According to rVV10, Pb₂SnTiS₆ in Pm has a volume of 26 Å³/atom.

At the PBEsol level, Pt₂InP in Pmn2₁ (uniaxial strain ∥ [001]: +2%) shows a lattice constant a of 3.437 Å, a lattice constant b of 6.458 Å, a lattice constant c of 6.082 Å, a density of 13.19 g/cm³, a mean distance to the nearest neighbour of 2.470 Å and a shortest distance from P to its first shell of neighbours of 2.372 Å.

At the CHGNet 0.3.0 (machine-learned potential) level, Sb in P6/mmm (at a pressure of 1 GPa) shows a volume of 29 Å³/atom. When Sb (R-3m) at ambient pressure is measured, the volume is 29.96 Å³/atom (4 K, diffraction).

At the r2SCAN level, Sb₂Cr₂O₇ in Fd-3m shows a largest spin moment on one atom of 3.810 μB.

According to LDA, WMoS3Te in P21/m (remark: doubtful: it includes the strain energy of another functional's geometry) has a formation energy of -0.8 eV/atom.

According to PBE, PbFe2ZrO6 in R3 has a formation energy of -1.8 eV/atom.

According to PBEsol, Sn₅Ge₁₁ in Pm (biaxial ε∥ = -0.8%, (001) plane) has a volume of 26 Å³/atom.

According to PBE+D3, PbSi₄C₅ in R3m (+2.4% biaxial strain in (0001), no Poisson relaxation) has a mean electron effective mass of 0.30 m_e.